Simulation summary

Experiment gives LaCuO2 (R-3m) a volume of 18.10 Å³/atom (diffraction). We ran LDA+U on delafossite LaCuO2 and found that its volume is 17.3 Å³/atom.
When YSc2AlInN5 (C2/m) is calculated with SevenNet-0 (machine-learned potential), the volume is 11.9 Å³/atom.
When TiTa3Nb2Ge3 (R3) is calculated with r2SCAN, the volume is 18.0 Å³/atom.
As measured, TaSi2 (P6422) has a volume of 14.47 Å³/atom (diffraction). When TaSi2 (I4/mmm) is calculated with HSE06, the volume is 14.5 Å³/atom.